Calculated properties

compound, space group, system, theory, remark, result, experimental value
cubic ZnIrTaMg, F-43m, -, MS2, -, formation energy -0.28 eV per atom, -
tetragonal Ga3Ti4Y4Ge, I4mm, -, PET-OMat-S (machine-learned potential), -, volume 21.6 Å³ per atom, -
orthorhombic Ga2In3MgO8, Imm2, -, PBEsol, -, longitudinal speed of sound in a polycrystal 5.993 km/s; transverse speed of sound in a polycrystal 2.969 km/s; elastic Debye temperature 429.5 K, -
tetragonal InTi2LaC, P4/mmm, in the LaTi2AlC lattice, r²SCAN+SOC, -, calculated band gap 0.00 eV, -
orthorhombic Au2InSb, Pmmm, -, LDA, -, formation energy 0.02 eV per atom, -
monoclinic Zn2Be2S3Se, Pm, -, r²SCAN+D4, doubtful: it includes the strain energy of another functional's geometry, formation energy -1.05 eV per atom, -
cubic ordered Ga0.25Al0.75N, P-43m, -, G0W0+BSE, -, refractive index at 589 nm with excitons 2.242, -
orthorhombic AuCs2F, Cmcm, -, r2SCAN, -, formation energy -1.56 eV per atom, -
tetragonal CuMoNb2, P4/mmm, -, r²SCAN-L, -, calculated band gap 0.00 eV, -
PtS, P42/mmc, +1.5% shear strain between [110] and [001], r2SCAN, -, energy relative to the unstrained cell 0.380 meV/atom; shear stress 0.435 GPa, -
trigonal Al2GaBAs4, P3m1, in the GaAl2BP4 lattice, revTPSS, -, calculated band gap 0.37 eV, -
VZnAl2, I-4m2, -, PBEsol, -, density of states within about 0.2 eV of the Fermi level 0.559 states/eV per atom; mean Fermi velocity 3.299 10⁵ m/s; shear modulus (Hill average) 84.93 GPa; Young's modulus (Hill average) 208.2 GPa; elastic constant C11 197.0 GPa; elastic constant C12 125.2 GPa, -
tetragonal Zn2Au2La, I4/mmm, +1% uniaxial deformation along [001], vdW-DF-cx, -, volume 20.4 Å³ per atom, -
tetragonal CuRh2Ge, P4/mmm, -, LDA, doubtful: it includes the strain energy of another functional's geometry, formation energy -0.30 eV per atom, -
rhombohedral Sc2SiTe, R3m, -, HISS, -, calculated band gap 0.00 eV, -
trigonal Al3GaSc2N6, P3m1, -, PET-MAD-S 1.6 (machine-learned potential), -, elastic constant C44 142.4 GPa; Poisson's ratio (Hill average) 0.217; longitudinal speed of sound in a polycrystal 9.738 km/s; transverse speed of sound in a polycrystal 5.856 km/s; elastic Debye temperature 912.4 K, -
SrHfV2O8, C2/m, -, HSE06+BSE, -, binding energy of the lowest direct exciton 1.365 eV; energy of the lowest bright exciton 3.449 eV; refractive index at 589 nm with excitons 2.034, -
BaCuGa3, I4mm, -, PBEsol, -, "elastic constant C33 89.99 GPa; elastic constant C44 45.96 GPa; Drude plasma energy (mean over directions) 5.383 eV; Drude plasma energy (in the basal plane) 5.777 eV; Drude plasma energy (along c) 4.492 eV; resistivity times mean free path, ρλ (mean over directions) 12.87 10⁻¹⁶ Ω m²", -
tetragonal Cd3BeSe4, I-42m, -, PBEsol, -, mean electron effective mass 0.10 electron masses, -
tetragonal ordered Ge0.5Si0.5O2, I4_1md, -1% uniaxial deformation along [110], PBEsol, without LO-TO splitting, highest zone-center phonon frequency 883 cm⁻¹, -
triclinic PdSe2I6, P-1, under 4 GPa pressure, vdW-DF3-opt1, -, volume 29.8 Å³ per atom, -
MgCdZn2, I4/mmm, -, HSE06, -, lowest optical phonon at the zone centre (negative if imaginary) 95.44 cm⁻¹, -
hexagonal Cu3Au, P6_3/mmc, -, mBEEF, -, formation energy -0.07 eV per atom, Cu3Au (Pm-3m): formation enthalpy -29 kJ/mol (320 K)
tetragonal SnCdNa2S4, I-4, applied [110]–[001] shear of +1.12%, r2SCAN, -, energy relative to the unstrained cell 0.175 meV/atom; shear stress 0.188 GPa, -